DFT results

[MACE-MPA-0 (machine-learned potential)] LiHfZr2 (Pmm2) (remark: without LO-TO splitting): highest phonon wavenumber at q = 0 (without LO–TO splitting) = 305 1/cm
[MACE-MPA-0 (machine-learned potential)] Nb2S3Se, two-dimensional crystal: in-plane ⟨Y2D⟩ = 63.65 N/m
[GGA-PBEsol] B1 yttrium antimonide: volume per atom = 29 Å^3/atom [experiment: volume 29.28 Å³/atom (diffraction)]
[r²SCAN] B2PSb (P3m1): computed electronic band gap = 0.5 eV
[PBE+D3] orthorhombic Na6CSe (Pmmm): computed electronic band gap = 0.0 eV
[r²SCAN] MgCu2SiSe4 (Pmn21), -1.5% uniaxial strain along [100]: CBM effective mass = 0.17 m_e
[r2SCAN+rVV10] trigonal Al5BN6 (P3m1), at 7.5 gigapascals: computed electronic band gap = 5.0 eV
[LDA] bismuth telluride, two-dimensional crystal: ionisation energy = 5.5 eV
[rigid-ion Morse (force field)] GeSi3O8 (C2), +4.5% biaxial strain in the (001) plane: elastic strain energy = 4.156 meV per atom, mean in-plane normal stress in the tension-positive convention = 0.573 GPa
[GGA-PBE] rhombohedral Sn4S5Se3 (R3m): CBM effective mass = 0.33 m_e
[GGA-PBE] trigonal Hg8S7Se (P3m1) (remark: doubtful: it includes the strain energy of another functional's geometry): E_f = -0.1 eV atom⁻¹
[PET-OMAD-S (machine-learned potential)] cubic Cs3LuBr6 (Fm-3m): wavenumber of the lowest-lying optical phonon at the Brillouin zone centre (negative if imaginary) = -50.93 1/cm
[LDA] Al6PAs5 (Pm) (remark: doubtful: it includes the strain energy of another functional's geometry): E_f = -0.5 eV atom⁻¹
[GGA-PBEsol] CdZnTe2 (P-4m2), -1.2% biaxial strain in the (110) plane: mh* (harmonic average over directions) = 0.156 m_e, elastic strain energy = 1.482 meV per atom, mean in-plane normal stress in the tension-positive convention = -0.646 GPa
[GGA-PBEsol] tetragonal Ru2PtCuAl (I4mm): unit-cell parameter a = 2.928 Å, cell parameter along the c axis = 15.43 Å, ρ = 12.25 g/cm³, average nearest-neighbor distance = 2.544 Å
[GGA-PBE] cubic Mn3SnN (Pm-3m), at the lattice parameters of Mn3GaN: near-Fermi-level density of states (DOS, window half-width ≈ 0.2 eV) = 0.792 states/eV per atom, DOS spin polarization near EF = -31.11 %, maximum local spin moment = 0.820 Bohr magnetons [experiment: unstrained Mn3SnN (T1 tetragonal (c/a > 1)): ordered moment 3.5 μB (for Mn, Mn(III) site, approximate, preliminary data, neutron diffraction)]